r2SCAN predicts that barium chromate(V) (Ba3Cr2O8) in R-3m, #166 has a volume of 15.7 Å³ per atom. In the lab, Ba3Cr2O8 (R-3m) shows a volume of 15.68 Å³/atom (296 K, diffraction).

PET-MAD-S 1.6 (machine-learned potential) predicts that MgSnSSe in P2/m, #10 (at 9 GPa) has a volume of 20.2 Å³ per atom.

rev-vdW-DF2 gives TeAs2 in P-3m1, #164 (+1.5% uniaxial strain along [1-100]) a volume of 25.2 Å³ per atom.

PBEsol gives orthorhombic ZnGeN2 in Pna21 a volume of 11.3 Å³ per atom. Experiment gives it a volume of 11.40 Å³/atom (diffraction).